aluminum arsenide AlAs, +1% biaxial strain in the (111) plane by MS2 -> mean electron mass 0.33 electron masses [observed: unstrained AlAs (F-43m): electron mass = 0.71 m_e (density-of-states, X minimum)]
PbZnS2 (P-4m2), on the lattice of CdZnS2 by RPBE -> mean electron mass 0.46 electron masses
chalcopyrite CdGeP2 by PBE -> mean electron mass 0.08 electron masses
magnesium zinc selenide MgZnSe2 (R-3m, rhombohedral) by GLLB-SC -> mean electron mass 0.25 electron masses
cuprite (Cu2O), -0.5% biaxial strain in the (001) plane by RPBE -> mean electron mass 0.94 electron masses [observed: unstrained Cu2O (Pn-3m): electron mass = 0.99 m_e]
LiPN2 (I-42d, tetragonal), at 10 GPa by r²SCAN -> mean electron mass 0.42 electron masses
Na-Li-Bi compound NaLi2Bi (Fm-3m, cubic) by WC -> mean electron mass 0.26 electron masses
indium aluminum phosphide InAlP2 (P3m1, trigonal), on the lattice of GaAlP2 by LDA -> mean electron mass 0.33 electron masses
tin silicide SnSi5 (I-4m2, tetragonal) by LAK -> mean electron mass 0.31 electron masses
delafossite AgInO2, +2.4% biaxial strain in the (0001) plane by GLLB-SC -> mean electron mass 0.34 electron masses
Al3P2Sb (I-4m2, tetragonal) by PBEsol (remark: doubtful) -> mean electron mass 0.32 electron masses
indium scandium nitride InScN2 (P-4m2, tetragonal) by MS2 -> mean electron mass 0.26 electron masses
rock-salt BaTe (Fm-3m), +1% biaxial strain in the (110) plane by PBE+D3(BJ) (remark: doubtful) -> mean electron mass 0.29 electron masses
sphalerite (ZnS), +0.8% biaxial strain in the (001) plane by PBEsol -> mean electron mass 0.17 electron masses [observed: unstrained ZnS (F-43m): electron mass = 0.2 m_e (infrared cyclotron resonance in pulsed fields)]
indium phosphide InP, at 6 GPa by WC -> mean electron mass 0.07 electron masses [observed: InP (zincblende, F-43m) at ambient pressure: electron mass = 0.077 m_e (300 K)]
SrAlGeH (P3m1), +2% biaxial strain in the (0001) plane, other dimensions held by PBE -> mean electron mass 0.22 electron masses
magnesium zinc oxide MgZnO2 (P-4m2, tetragonal), +2% biaxial strain in the (100) plane by PBEsol -> mean electron mass 0.25 electron masses
delafossite AgRhO2 by PBEsol -> mean electron mass 0.42 electron masses
KTaO3 (Pm-3m) by WC -> mean electron mass 0.39 electron masses [observed: electron mass = 0.8 m_e (perovskite, density-of-states, Seebeck coefficient)]
α-GaF3 by GLLB-SC -> mean electron mass 0.57 electron masses
yttrium gallium nitride YGaN2 (P-4m2, tetragonal), +1.5% biaxial strain in the (110) plane, other dimensions held by PW91 -> mean electron mass 0.21 electron masses
Ga2AlP2As (Cm, monoclinic) by vdW-DF -> mean electron mass 0.09 electron masses
K4ClF3 (Pm-3m, cubic) by PBEsol -> mean electron mass 0.52 electron masses
BAlP2 (P-4m2, tetragonal) by optB88-vdW (remark: doubtful) -> mean electron mass 0.40 electron masses